Calculated properties

Crystal; Case; observed; Theory; Calculated smallest direct gap [eV]
C-type Lu2Si2O7; at 12 GPa; Lu2Si2O7 (C2/m) at ambient pressure: optical gap = 7.15 eV (10 K, exciton peak in synchrotron VUV luminescence excitation); PBE0-1/3; 8.308